Q: What does r2SCAN+U give for V2O3F3 (P1, #1)?
A: The atomic volume is 12.3 Å^3/atom.

Q: What does r2SCAN give for Al12Mg16La (I-43m, #217)?
A: The atomic volume is 20.1 Å^3/atom.

Task: estimate the r2SCAN+rVV10 result for AgLi4Br5 (P3m1, #156).
Answer: atomic volume 25.5 Å^3/atom

Task: estimate the r2SCAN+rVV10 result for PdCdCsBr6 (C2, #5).
Answer: atomic volume 36.4 Å^3/atom

Q: What does r2SCAN+U give for MnLuLiO3 (Cmcm, #63)?
A: The atomic volume is 14.4 Å^3/atom.

Task: estimate the r2SCAN result for MgRb3H5 (I4/mcm, #140).
Answer: atomic volume 21.2 Å^3/atom
Experimentally, MgRb3H5 (P4/ncc) has a volume of 22.23 Å³/atom (diffraction).

Q: What does r2SCAN give for Sr2EuPtO6 (P21/c)?
A: The atomic volume is 14.1 Å^3/atom.

Task: estimate the r2SCAN+rVV10 result for C10H8ClCuN2S (P-1, #2).
Answer: atomic volume 10.8 Å^3/atom
Experimentally, it has a volume of 11.48 Å³/atom (298 K, diffraction).

Q: What does r2SCAN give for AuPt12Hf3 (P4/mmm, #123)?
A: The atomic volume is 16.0 Å^3/atom.

Q: What does r2SCAN+rVV10 give for MnCaBaTe3 (Cmcm, #63)?
A: The atomic volume is 33.3 Å^3/atom.

Q: What does r2SCAN give for Al2Au3NiHf2 (P3m1, #156)?
A: The atomic volume is 17.2 Å^3/atom.

Q: What does r2SCAN+rVV10 give for ZnNa2Cs2As2 (R-3m, #166)?
A: The atomic volume is 35.8 Å^3/atom.

Q: What does r2SCAN+rVV10 give for CaSr3Se4 (P4/mmm, #123)?
A: The atomic volume is 29.3 Å^3/atom.

Task: estimate the r2SCAN+rVV10 result for YErK2Te4 (P2/m, #10).
Answer: atomic volume 34.6 Å^3/atom

Q: What does r2SCAN+U give for BaCoPO4F (P2_12_12_1, #19)?
A: The atomic volume is 13.2 Å^3/atom.
When it is measured, the volume is 13.10 Å³/atom (120 K, diffraction).

Q: What does r2SCAN+rVV10 give for Bi3Mg2Ca2 (C2/m, #12)?
A: The atomic volume is 30.1 Å^3/atom.